DFT results

formula  space group  system  theory  compression modulus [GPa]  measured
ThInTe  P4/nmm  -  DFT-PBEsol  75  -
ScRh3Co3P4  Pm, No. 6  -  PET-OMat-S (machine-learned potential)  198  -
Ta2Mo4CN5  P3m1, No. 156  -  PET-OMat-S (machine-learned potential)  331  -
NiHgF3  Pm-3m, No. 221  -  MACE-MPA-0 (machine-learned potential)  106  -
Ni8GeSi7  Pm, No. 6  -  PET-OMat-S (machine-learned potential)  160  -
MgHf2O5  Cmcm, No. 63  -  MACE-MPA-0 (machine-learned potential)  133  -
B1 zirconium nitride  -  -  PET-OMat-S (machine-learned potential)  238  bulk modulus 216 GPa (single crystal, from measured single-crystal elastic constants)
Au2NiSn3  R-3c, No. 167  -  SevenNet-0 (machine-learned potential)  81  -
Zn3Mg3N4  P2/m, No. 10  -  PET-OMat-S (machine-learned potential)  102  -
KLaHf2O6  P4/mmm, No. 123  -  r2SCAN+D3(BJ)-ATM  181  -
Al4As3P  P3m1, No. 156  -  DFT-PBEsol  76  -
AlBAs2  R3m, No. 160  using the AlBP2 cell parameters  SevenNet-l3i5 (machine-learned potential)  119  -